DFT results

ordered Mg0.5Cd0.5HOF (#6) | r2SCAN | average volume per atom: 10.1 A^3/atom
PdNb2 (#69), (100) plane strained biaxially by +1% | r2SCAN+rVV10 | average volume per atom: 16.7 A^3/atom
zinc telluride | PET-OMat-S+D3(BJ) (machine-learned potential) | average volume per atom: 28.2 A^3/atom [expt.: volume 28.08 Å³/atom (diffraction)]
delafossite ScCuO2 (R-3m) | HSE06 | average volume per atom: 12.9 A^3/atom [expt.: volume 12.75 Å³/atom (diffraction)]
Y6Ru4AgAu (I4/mmm) | HSE06 | average volume per atom: 20.8 A^3/atom
NaCaLaF6 (P3), -1% biaxial strain in the (0001) plane | PBEsol | average volume per atom: 13.0 A^3/atom
Li2CsF3 (#139) | r2SCAN | average volume per atom: 13.4 A^3/atom
YAu2Al (Fm-3m) | r2SCAN+rVV10 | average volume per atom: 19.4 A^3/atom
NbSrNO2 (#108), [110] axis strained uniaxially by -0.5% | r2SCAN0 | average volume per atom: 13.2 A^3/atom
V6SiAs (#200) | HSEsol | average volume per atom: 12.5 A^3/atom
ZnPdTi2 (#139) | r2SCAN | average volume per atom: 15.2 A^3/atom
SnGeSiO6 (#149), (0001) plane strained biaxially by -3% | optB88-vdW | average volume per atom: 9.6 A^3/atom
AlNi2Mg (#225) | PBEsol | average volume per atom: 12.5 A^3/atom
lithium zirconium chloride (#148) | r2SCAN+D3(BJ)-ATM | average volume per atom: 22.6 A^3/atom
B5P3AsSb (#160) | GFN1-xTB (tight binding) | average volume per atom: 13.1 A^3/atom
AcCsF4 (#123), [001] axis strained uniaxially by +2% | PBEsol+SOC | average volume per atom: 20.8 A^3/atom
alpha-quartz germanium dioxide, [1-100] axis strained uniaxially by +1.6% | PBEsol | average volume per atom: 13.7 A^3/atom [expt.: unstrained GeO2 (P3121): volume 13.54 Å³/atom (298 K, diffraction)]
Be2SnSiP4 (I-4), +3% biaxial strain in the (001) plane | PBEsol | average volume per atom: 18.6 A^3/atom
Co2BaF6 (#162), [11-20] axis strained uniaxially by +0.8% | r2SCAN | average volume per atom: 15.6 A^3/atom
Hf3C2N (#139) | LDA | average volume per atom: 11.7 A^3/atom
InTlS (#63), (001) plane strained biaxially by -2.4% | PBEsol | average volume per atom: 25.4 A^3/atom
ordered Cs0.5K0.5InPb (#99) | SOGGA | average volume per atom: 36.4 A^3/atom
Sn3GeSi2 (#2) | HSE06 | average volume per atom: 27.3 A^3/atom
GaAgYCa (#216) | OFR2 | average volume per atom: 23.0 A^3/atom
ordered MgS0.25Se0.5Te0.25 (#12) | r2SCAN | average volume per atom: 21.3 A^3/atom
RuNO2F6 (#65), at 3 gigapascals | HSE06+D3(BJ) | average volume per atom: 11.9 A^3/atom
AgZnSc4Mg4 (#65) | BEEF-vdW | average volume per atom: 22.0 A^3/atom
ZnCaLi2Rb2Se4 (#21) | PBEsol+D3(BJ) | average volume per atom: 24.9 A^3/atom
HfAu4Al (Cmmm) | HSE03 | average volume per atom: 17.5 A^3/atom
cesium tetrachloropalladate(II) (#123) | LAK | average volume per atom: 37.4 A^3/atom [expt.: volume 36.76 Å³/atom (diffraction)]
CaHOI (#186), at 1.5 gigapascals | PET-OMat-S (machine-learned potential) | average volume per atom: 19.4 A^3/atom
CuPt2W (#123) | r2SCAN | average volume per atom: 14.4 A^3/atom